According to r2SCAN+D3(BJ), Cu2Se3 (R-3m, rhombohedral) has an average volume per atom of 17.4 Å3/atom.
According to r2SCAN, WMoIrCu (Pmm2) (+2% uniaxial strain along [010]) has an average volume per atom of 14.5 Å3/atom.
According to WC, Cu12InSn2 (I4/m) has a D(E) averaged from about 0.4 eV below to about 0.4 eV above EF of 0.260 states/eV per atom.
According to rSCAN, C6H3I2NSe3 (P-1, triclinic) (remark: doubtful) has an electron effective mass of 1.51 mₑ.
According to r2SCAN, In6BAsP2Sb4 (Cm) has an average volume per atom of 28.6 Å3/atom.
According to r2SCAN, TmMg3 (Pm-3m) has a magnetic moment of 0.37 μB/atom.
At the r2SCAN level, CuNbSe3 (R-3) shows a computed band gap of 0.00 eV.
According to PBEsol, Ba2HfGeO6 (P4/mmm, tetragonal) has a heat of formation of -2.82 eV/atom.
According to PBEsol, Fe2PdAl2B2 (Cmmm, orthorhombic) (-1.6% (001) biaxial strain) has a lattice constant a of 2.830 angstrom, a b-axis lattice constant of 17.61 angstrom, a unit cell dimension c of 2.856 angstrom, a calculated density of 6.851 g/cm³, a mean NN distance of 2.110 angstrom and a shortest Pd–neighbor distance in the first coordination shell of 2.604 angstrom.
According to HSE06, Ca2ZnSi (Fm-3m, cubic) has a heat of formation of -0.31 eV/atom.
According to r2SCAN+D3(BJ), bismuthinite (bismuth sulphide) has a lattice constant a of 11.35 angstrom, a b-axis lattice constant of 3.981 angstrom, a unit cell dimension c of 11.07 angstrom, a calculated density of 6.824 g/cm³, a mean NN distance of 2.654 angstrom and a shortest S–neighbor distance in the first coordination shell of 2.607 angstrom. Measurements on it find a = 11.354, b = 3.991, c = 11.188 Å (diffraction, on the paper's own axes) and a density of 6.8 g/cm³ (bismuthinite, specific gravity of mineral).
At the PBEsol level, NiZr4N5 (I4/m, tetragonal) (remark: without LO-TO splitting) shows a top zone-centre optical mode of 558 cm^-1.
At the HISS level, hexagonal dipalladium silicide (-2% (10-10) biaxial strain) shows an average volume per atom of 13.7 Å3/atom. Experiment gives unstrained Pd2Si (P-62m) a volume of 13.94 Å³/atom (diffraction).
According to PBEsol, Ba2SrRuS6 (I4/m) has a lattice constant a of 6.475 angstrom, a unit cell dimension c of 11.48 angstrom, a calculated density of 4.524 g/cm³, a mean NN distance of 2.534 angstrom, a shortest Sr–neighbor distance in the first coordination shell of 2.800 angstrom and a d_max from Sr to its first coordination shell of 3.182 angstrom.
At the WC level, Cd2WNbN4 (P-6m2, hexagonal) (at 10 GPa) shows a D(E) averaged from about 0.2 eV below to about 0.2 eV above EF of 0.346 states/eV per atom.
According to r2SCAN, Mg4CuGa (I422) has a heat of formation of -0.12 eV/atom.
At the HSE06 level, PbZn3S2Se2 (Cmm2, orthorhombic) (remark: doubtful: it includes the strain energy of another functional's geometry) shows a heat of formation of -0.67 eV/atom.
According to PBEsol, RuPtP (F-43m, cubic) (+1% equibiaxial strain in (110), other strain components zero) has a D(E) averaged from about 0.2 eV below to about 0.2 eV above EF of 0.354 states/eV per atom, a mean Fermi velocity ⟨vF⟩ of 8.231 10⁵ m/s, a strain energy Es of 4.648 meV per atom and an average in-plane stress (σxx + σyy)/2 (tensile > 0) of 5.509 GPa.
According to HSE06, YAgSn2S4 (P2/m) has a computed band gap of 1.15 eV.
According to HSE06, Li2ThBi2 (P-3m1, trigonal) has a calculated density of 7.825 g/cm³, a mean NN distance of 2.930 angstrom, a lattice constant a of 4.629 angstrom, a unit cell dimension c of 7.591 angstrom and an avg. NN distance at the Bi site (7 neighbors) of 3.030 angstrom.
At the PBEsol+DMFT level, Nb2WVS8 (Pmm2) shows a maximum dynamically screened moment of a d shell in the paramagnetic state of 0.740 Bohr magnetons, a max. instantaneous d moment of 1.899 Bohr magnetons and a quasiparticle mass enhancement 1/Z of 1.441.
According to PBEsol, AgZn2InSe4 (Pm, monoclinic) has a bulk modulus B of 57 GPa.
At the r2SCAN level, Ga2TeSe4 (I4/m, tetragonal) (under uniaxial strain of +2% in the [001] direction) shows an electron effective mass of 0.25 mₑ.
At the PBEsol level, BeCu2PbS4 (I-42m, tetragonal) shows a heat of formation of -0.44 eV/atom.